formula, symmetry, lab value, theory, remark, result
CoFe2S4, Fd-3m, -, PBE, -, largest atomic moment 1.50 μB; magnetisation 0.15 T; size of the spin polarisation at Fermi level 12 %; lead of parallel spins over the best other order -8 meV per magnetic atom
α-MnBi, -, "ordered moment = 3.5 μB (single crystal, for Mn, 300 K, single-crystal neutron diffraction), saturation magnetisation = 0.78 T (anisotropic permanent magnet sample)", r2SCAN, -, largest atomic moment 4.13 μB; magnetisation 0.95 T; size of the spin polarisation at Fermi level 24 %; lead of parallel spins over the best other order 98 meV per magnetic atom
Co3GaSn2, P6/mmm, -, r2SCAN, -, largest atomic moment 1.18 μB; magnetisation 0.00 T; size of the spin polarisation at Fermi level 0.0 %; lead of parallel spins over the best other order -28 meV per magnetic atom
NiMnO2, R-3m, -, r2SCAN+rVV10, -, largest atomic moment 4.11 μB; magnetisation 0.00 T; lead of parallel spins over the best other order -134 meV per magnetic atom
Th2AlSn, Fm-3m, -, r2SCAN, -, largest atomic moment 0.30 μB; magnetisation 0.14 T; size of the spin polarisation at Fermi level 6 %; lead of parallel spins over the best other order 10 meV per magnetic atom
MgMnSi2N4, Pc, -, PBE, -, largest atomic moment 3.64 μB; magnetisation 0.00 T; lead of parallel spins over the best other order -274 meV per magnetic atom
La3MnP3Se, R3m, -, r2SCAN, -, largest atomic moment 4.18 μB; magnetisation 0.00 T; lead of parallel spins over the best other order -65 meV per magnetic atom
Co3Pt4Ga, P4/mmm, -, r2SCAN, -, largest atomic moment 2.21 μB; magnetisation 0.00 T; size of the spin polarisation at Fermi level 0.0 %; lead of parallel spins over the best other order -6 meV per magnetic atom
Na2EuO3, Cmmm, -, r2SCAN, -, largest atomic moment 5.77 μB; magnetisation 0.67 T; size of the spin polarisation at Fermi level 100 %; lead of parallel spins over the best other order 3 meV per magnetic atom
BaMnCuP2, P4/nmm, -, r2SCAN, -, largest atomic moment 3.65 μB; magnetisation 0.00 T; size of the spin polarisation at Fermi level 0.0 %; lead of parallel spins over the best other order -426 meV per magnetic atom
Fe2GeO5, I41/amd, -, r2SCAN+U, -, largest atomic moment 4.02 μB; magnetisation 0.00 T; lead of parallel spins over the best other order -59 meV per magnetic atom
CaFeO2, P4/mmm, -, r2SCAN, -, largest atomic moment 3.26 μB; magnetisation 0.00 T; lead of parallel spins over the best other order -84 meV per magnetic atom
Cs2NbVBr6, P-3m1, -, r2SCAN+rVV10, -, largest atomic moment 2.59 μB; magnetisation 0.22 T
RbMnCl4, Cm, -, r2SCAN+U, -, largest atomic moment 3.78 μB; magnetisation 0.26 T; lead of parallel spins over the best other order 1.6 meV per magnetic atom
Cu2MnTe2, C2/m, -, r2SCAN+rVV10, -, largest atomic moment 4.21 μB; magnetisation 0.00 T; lead of parallel spins over the best other order -288 meV per magnetic atom
V5F12, P2, -, r2SCAN+rVV10, the magnetic order is undecided, largest atomic moment 2.19 μB; magnetisation 0.17 T; size of the spin polarisation at Fermi level 33 %; lead of parallel spins over the best other order -28.3 meV per magnetic atom
NiS2O7, C2, -, r2SCAN+U, -, largest atomic moment 1.76 μB; magnetisation 0.00 T; lead of parallel spins over the best other order -5 meV per magnetic atom
FeS, P321, "FeS (hexagonal): ordered moment = 4 μB (for Fe, neutron diffraction)", HSE06, -, largest atomic moment 3.49 μB; magnetisation 0.00 T; lead of parallel spins over the best other order -125 meV per magnetic atom
MnNiGa2, I4/mmm, -, r2SCAN, -, largest atomic moment 3.41 μB; magnetisation 0.00 T; size of the spin polarisation at Fermi level 0.0 %; lead of parallel spins over the best other order -165 meV per magnetic atom
KMnFeSe3, C2221, -, r2SCAN, -, largest atomic moment 3.78 μB; magnetisation 0.00 T; lead of parallel spins over the best other order -494 meV per magnetic atom
Fe2VO5, Cc, -, r2SCAN+U, -, largest atomic moment 3.91 μB; magnetisation 0.00 T; lead of parallel spins over the best other order -120 meV per magnetic atom
Na3TiSb2, Ibam, -, r2SCAN, -, largest atomic moment 0.96 μB; magnetisation 0.00 T; lead of parallel spins over the best other order -3 meV per magnetic atom
Ra3FeRuO7, I4mm, -, r2SCAN, the magnetic order is undecided, largest atomic moment 3.63 μB; magnetisation 0.00 T; size of the spin polarisation at Fermi level 0.0 %; lead of parallel spins over the best other order -20 meV per magnetic atom
Ba3MnFe2O9, P-3m1, -, r2SCAN, the magnetic order is undecided, largest atomic moment 3.83 μB; magnetisation 0.38 T; size of the spin polarisation at Fermi level 44 %; lead of parallel spins over the best other order -33 meV per magnetic atom
MnHf2Cl6, P-3m1, -, r2SCAN+U, -, largest atomic moment 4.43 μB; magnetisation 0.00 T; lead of parallel spins over the best other order -14 meV per magnetic atom
MnB2O4, P21, -, r2SCAN+U, -, largest atomic moment 4.21 μB; magnetisation 0.00 T; lead of parallel spins over the best other order -7 meV per magnetic atom
La2NiVO6, P-1, -, r2SCAN+U, -, largest atomic moment 1.68 μB; magnetisation 0.00 T
tetragonal Pr2NiO4, I4/mmm, -, r2SCAN+U, 4f moments left out, largest atomic moment 1.59 μB; magnetisation 0.00 T; lead of parallel spins over the best other order -147 meV per magnetic atom
Mn2TaMoO6, R3, -, r2SCAN+U, -, largest atomic moment 4.15 μB; magnetisation 0.00 T; lead of parallel spins over the best other order -68 meV per magnetic atom
Ra2NdFeO5, Ima2, -, r2SCAN+U, 4f moments left out, largest atomic moment 3.68 μB; magnetisation 0.00 T; lead of parallel spins over the best other order -6 meV per magnetic atom
Mn2Co4SnSb, P4/mmm, "Co2MnSn0.5Sb0.5 (alloy, Fm-3m): saturation moment per atom = 1.315 μB (5 K, SQUID)", PBE, -, largest atomic moment 3.31 μB; magnetisation 1.19 T; size of the spin polarisation at Fermi level 100 %; lead of parallel spins over the best other order 89 meV per magnetic atom
Na4CuO2I2, Ibam, -, r2SCAN, -, largest atomic moment 0.60 μB; magnetisation 0.00 T; lead of parallel spins over the best other order -14.1 meV per magnetic atom